We ran MACE-MPA-0 (machine-learned potential) on MnFe3Ni4 (I4/mmm) (+0.5% uniaxial strain along [001]) and found that its volume is 11.5 Å³ per atom.

We ran PET-OMAD-S (machine-learned potential) on AlAs and found that its volume is 22.9 Å³ per atom. When it is measured, the volume is 22.67 Å³/atom (diffraction).

We ran revTPSS on SbBP2 (P-3m1) and found that its density of states within about 0.2 eV of the Fermi level is 0.276 states/eV per atom.

We ran PBE+D3(BJ) on ZnMg2Cl6 (C2/m) (+2% biaxial strain in the (001) plane) and found that its energy relative to the unstrained cell is 4.292 meV/atom and its mean in-plane stress, positive in tension is 1.672 GPa.

When CuSbTe2 (R-3m) is calculated with PBEsol, the formation energy is -0.02 eV per atom.

We ran rigid-ion Morse (force field) on SnZnO3 (R3c) (+3% biaxial strain in the (0001) plane) and found that its volume is 11.4 Å³ per atom.

We ran MACE-MPA-0+D3(BJ) (machine-learned potential) on MgZn3S4 (P3m1) (+1% biaxial strain in the (0001) plane) and found that its energy relative to the unstrained cell is 1.682 meV/atom and its mean in-plane stress, positive in tension is 1.319 GPa.

When a sheet of TaS2 (on the lattice of TaSe2) is calculated with PBE (remark: without LO-TO splitting), the highest zone-center phonon is 345 cm⁻¹.

When ordered Hf0.5Ti0.5O2 (C2/m) (+3% uniaxial strain along [010], other dimensions held) is calculated with PBE, the energy relative to the unstrained cell is 10.90 meV/atom and the uniaxial stress, positive in tension is 8.588 GPa.

We ran HSE06 on FeNa4O3 (Cc) and found that its largest spin moment on one atom is 3.574 μB.

We ran PBE on Cr5Te8 (P-3m1) (-2% biaxial strain in the (0001) plane) and found that its density of states within about 0.4 eV of the Fermi level is 0.422 states/eV per atom, its spin polarisation near the Fermi level is 68.02 %, its largest spin moment on one atom is 3.111 μB, its energy relative to the unstrained cell is 5.098 meV/atom and its mean in-plane stress, positive in tension is -1.644 GPa.

We ran PBE on a sheet of CdZnCl4 and found that its electron affinity is 3.84 eV.

When MoTaSe2Te2 (P-6m2) (-1.2% uniaxial strain along [1-100]) is calculated with optB88-vdW, the volume is 24.8 Å³ per atom.

We ran PBE+U on Ni3YB4O12 (R32) and found that its magnetic moment is 0.15 μB per atom.

When MoCoSi4 (R-3m) is calculated with PET-OMat-S (machine-learned potential), the shear modulus (Hill average) is 77.15 GPa, the Young's modulus (Hill average) is 199.8 GPa, the elastic constant C11 is 231.0 GPa, the elastic constant C12 is 134.0 GPa, the elastic constant C13 is 103.6 GPa and the elastic constant C33 is 322.7 GPa.

We ran PBE+D3 on Ag2Li2SeTe (P4mm) and found that its elastic Debye temperature is 179.0 K.

We ran r²SCAN on Mn3MgGe2O8 (C2/m) and found that its magnetic moment is 0.00 μB per atom.

When Eu2BO3Br (P21/c) is calculated with PBE+U, the lattice constant a is 4.322 Å, the lattice constant b is 9.219 Å, the lattice constant c is 13.21 Å and the β of the conventional cell is 99.60 °.

We ran PBE+U on Li3Fe4NbO8 (C2/m) and found that its largest spin moment on one atom is 3.730 μB.

When AlTlNi2 (P4/mmm) is calculated with PW91 (remark: doubtful: it includes the strain energy of another functional's geometry), the formation energy is -0.02 eV per atom.

When a sheet of C (+1% uniaxial strain in its plane, at right angles to a shortest lattice vector) is calculated with HSE03, the calculated band gap is 0.00 eV.

We ran PET-OMat-S (machine-learned potential) on Al2InScN4 (Ama2) and found that its formation energy is -1.06 eV per atom.

When Hf3N2 (R3m) is calculated with MACE-MPA-0 (machine-learned potential), the volume is 13.9 Å³ per atom.

When SnPbP2 (R3m) is calculated with PBEsol, the hole mass (harmonic mean over directions) is 0.399 m_e.

When CoNiGeSi (Pmc21) is calculated with PBEsol, the volume is 12.2 Å³ per atom.

When GeSiO4 (C2) (-0.8% biaxial strain in the (001) plane) is calculated with LDA, the lattice constant a is 4.853 Å, the lattice constant b is 8.801 Å, the lattice constant c is 8.283 Å, the density is 3.093 g/cm³, the mean distance to the nearest neighbour is 1.641 Å and the shortest distance from Si to its first shell of neighbours is 1.603 Å.

When CrTiC2 (R-3m) (-0.8% biaxial strain in the (0001) plane) is calculated with PBEsol, the lattice constant a is 2.907 Å, the lattice constant c is 14.50 Å, the density is 5.818 g/cm³, the mean distance to the nearest neighbour is 2.050 Å, the shortest distance from Ti to its first shell of neighbours is 2.106 Å and the longest distance from Ti to its first shell of neighbours is 2.106 Å.

We ran PBEsol on half-Heusler NiHfSi and found that its formation energy is -0.86 eV per atom.

When Pb2ZrNbO6 (P4/mmm) (+2% biaxial strain in the (001) plane) is calculated with SevenNet-0 (machine-learned potential), the energy relative to the unstrained cell is 10.67 meV/atom and the mean in-plane stress, positive in tension is 5.681 GPa.

We ran r²SCAN on Ni3CoSi4 (Pm) and found that its density of states within about 0.2 eV of the Fermi level is 0.244 states/eV per atom.

We ran PBEsol on Al2NP (P3m1) (-1.2% biaxial strain in the (0001) plane) and found that its lattice constant a is 3.419 Å, its density is 2.791 g/cm³, its mean distance to the nearest neighbour is 2.019 Å, its longest distance from N to its first shell of neighbours is 2.033 Å and its strain normal to the (0001) plane is 0.874 %.

We ran PET-MAD-S 1.6 (machine-learned potential) on In3GaS4 (I422) (at 0.5 GPa) and found that its volume is 24.0 Å³ per atom.